Calculated properties

compound  symmetry  functional  remark  B/G  longitudinal acoustic velocity [km/s]  transverse speed of sound [km/s]  mean acoustic wave velocity [km/s]  Debye temperature (Θ_D) [K]  minimum phonon thermal conductivity [W/(m K)]  expt.
orthorhombic TmNiGa2  Cmcm, no. 63  DFT (r2SCAN)  metallic, and in good metals electrons carry most of the heat  1.77  4.55  2.59  2.87  336  0.84  -
Pt6Ga8Si  R-3  DFT (r2SCAN)  metallic, and in good metals electrons carry most of the heat  3.37  4.25  1.96  2.21  260  0.71  -
Sc5BS4  I4/m  DFT (r2SCAN)  metallic, and in good metals electrons carry most of the heat  1.37  7.58  4.61  5.09  586  1.4  -
CaSeO4  I41/a  DFT (r2SCAN)  -  2.04  5.97  3.25  3.62  466  1.3  -
rhombohedral CaMg2CuAu4  R-3m, no. 166  DFT (r2SCAN)  metallic, and in good metals electrons carry most of the heat  3.27  3.02  1.41  1.58  177  0.46  -
Ag2Al2Se3S  C2  DFT (r2SCAN)  -  3.18  4.15  1.96  2.20  228  0.54  -
cubic Rb2SeCl6  Fm-3m, no. 225  r²SCAN+rVV10  -  1.77  3.25  1.84  2.05  203  0.43  -
monoclinic RbBa2ReN4  P21, no. 4  DFT (r2SCAN)  -  2.77  3.55  1.75  1.97  213  0.52  -
CsK2Fe3(P2O7)2Cl  P-1  r²SCAN+U  -  1.60  5.00  2.92  3.24  391  0.99  -
MgPd2  C2/m  DFT (r2SCAN)  metallic, and in good metals electrons carry most of the heat  3.07  4.65  2.21  2.49  298  0.82  -
CaV2O4  P1  r²SCAN+U  -  3.87  7.11  3.12  3.52  457  1.4  -
monoclinic C7H9NO  Pc, no. 7  r²SCAN+rVV10  -  1.67  4.14  2.39  2.66  389  1.2  -
hexagonal Zr3RhIr2Ga3  P-62m, no. 189  DFT (r2SCAN)  metallic, and in good metals electrons carry most of the heat  2.82  4.92  2.41  2.71  313  0.82  -
Ti7Ga2  P-3m1  DFT (r2SCAN)  metallic, and in good metals electrons carry most of the heat  2.23  5.72  3.03  3.38  396  1.0  -
YScCu10  Pmmm  DFT (r2SCAN)  metallic, and in good metals electrons carry most of the heat  2.51  5.10  2.60  2.91  359  0.98  -
monoclinic LaBiS3  P21/m, no. 11  r²SCAN+rVV10  -  2.44  4.21  2.17  2.43  244  0.54  -
Y2MgCu2  Cmmm  DFT (r2SCAN)  metallic, and in good metals electrons carry most of the heat  3.03  4.13  1.98  2.22  237  0.57  -
SrIrZnSn  R3m  DFT (r2SCAN)  metallic, and in good metals electrons carry most of the heat  2.33  3.69  1.93  2.16  222  0.50  -
rhombohedral LaPt4Al3  R-3m, no. 166  DFT (r2SCAN)  metallic, and in good metals electrons carry most of the heat  2.31  4.37  2.29  2.56  292  0.73  -
Ag3MnPd3O8  C2/m  DFT (r2SCAN)  -  3.61  4.27  1.92  2.17  270  0.79  -
monoclinic Y2MgPtO6  P21/c, no. 14  DFT (r2SCAN)  -  2.27  6.33  3.33  3.73  492  1.4  -
orthorhombic Ti2Ru3Ge  Cmmm, no. 65  DFT (r2SCAN)  metallic, and in good metals electrons carry most of the heat  1.91  6.60  3.66  4.08  504  1.3  -
tetragonal SiO2  I-42d, no. 122  DFT (r2SCAN)  -  0.80  5.54  3.79  4.13  499  1.2  SiO2 (C2/c): mean speed of sound 5.042 km/s (measured elastic constants); SiO2 (alpha-quartz, P3121): Debye temperature 572 K (single crystal, 298 K, from elastic constants); SiO2 (amorphous): longitudinal speed of sound 5950 m/s (approximate, in silica optical fiber), transverse speed of sound 3.76 km/s
CaAg2S2  P-3m1  DFT (r2SCAN)  -  2.28  4.51  2.37  2.65  288  0.68  -
CaPdAu5  I-4m2  DFT (r2SCAN)  metallic, and in good metals electrons carry most of the heat  4.18  3.38  1.44  1.62  181  0.49  -
monoclinic La2SbO5F  P21/c, no. 14  DFT (r2SCAN)  -  2.49  5.73  2.93  3.28  410  1.1  -
NaCo3(HPO4)2(PO4)  C2/c  r²SCAN+U  -  2.30  6.88  3.61  4.04  554  1.7  -
hexagonal Y3Mg3AuAl2  P-62m, no. 189  DFT (r2SCAN)  metallic, and in good metals electrons carry most of the heat  1.58  5.08  2.98  3.30  344  0.75  -
monoclinic YAlTe2  Pm, no. 6  r²SCAN+rVV10  -  1.47  4.28  2.56  2.83  283  0.59  -
monoclinic CuSO4  C2/c, no. 15  DFT (r2SCAN)  -  1.47  4.03  2.41  2.67  340  0.90  -
CaCu4P2  R-3m  DFT (r2SCAN)  metallic, and in good metals electrons carry most of the heat  2.84  5.10  2.49  2.80  340  0.93  -
Ta2CrRh  P4/mmm  DFT (r2SCAN)  metallic, and in good metals electrons carry most of the heat  3.29  4.95  2.30  2.59  312  0.87  -